DFT results

ordered ZnS$_{0.4}$Se$_{0.6}$ (Imm2)
functional: HSE12s
theoretical E$_{g}$^dir: 2.831 eV
experimental value: ZnS0.4Se0.6 (alloy, F-43m): band gap 2.83 eV (film, optical transmittance)

ordered In$_{0.75}$Ga$_{0.25}$Se$_{0.75}$S$_{0.25}$ (R3m), at 1 gigapascals
functional: HSE06+D3(BJ)
theoretical E$_{g}$^dir: 1.266 eV

LaScO$_{3}$ (P6$_{3}$/mmc)
functional: DFT (LDA)
theoretical E$_{g}$^dir: 3.322 eV
experimental value: LaScO3 (Pnma): band gap 6.0 eV (onset of optical conductivity)

Li$_{2}$SiSe$_{3}$ (Cc), constrained to the Li$_{2}$SiS$_{3}$ lattice
functional: DD-r2SCANH+SOC
theoretical E$_{g}$^dir: 3.864 eV